DFT results

Task: estimate the r2SCAN result for Lu2PH3 (P-3m1).
Answer: formation energy -1.02 eV per atom

Task: estimate the r2SCAN result for GdSn3 (No. 221).
Answer: volume 26.0 Å³ per atom
Experimentally, it has a volume of 25.46 Å³/atom (diffraction).

Q: What does the RPA on formation and cohesion (on PBEsol's orbitals) give for MgNiGe (Pnma)?
A: The formation energy by the RPA is -0.37 eV per atom.

Task: estimate the HSE06 result for HfZrO4 (No. 7).
Answer: calculated least direct gap 5.94 eV

Q: What does PBE give for LiCa2Pt (No. 225)?
A: The formation energy is -0.52 eV per atom.

Q: What does HSE06 give for TlF3 (No. 176)?
A: The volume is 13.1 Å³ per atom.
When TlF3 (Pnma) is measured, the volume is 12.25 Å³/atom (diffraction).

Q: What does r2SCAN give for Cs2TeF6 (No. 225)?
A: The magnetic moment is 0.00 μB per atom.

Task: estimate the r2SCAN result for RbLi3BeO3 (No. 63).
Answer: volume 10.4 Å³ per atom

Q: What does r2SCAN give for rhombohedral Ni3Se2 (No. 155)?
A: The magnetic moment is 0.00 μB per atom.

Q: What does the RPA on formation and cohesion (on PBEsol's orbitals) give for alpha-MoB?
A: The formation energy by the RPA is -0.52 eV per atom and the cohesive energy by the RPA is 6.47 eV per atom.
As measured, it has a formation enthalpy of -103.9 kJ/mol (powder, 298 K).

Task: estimate the r2SCAN+U result for KFe2F5 (No. 139).
Answer: density 2.70 g/cm³

Q: What does r2SCAN+U+rVV10 give for Mo2O3 (No. 167)?
A: The magnetic moment is 0.00 μB per atom.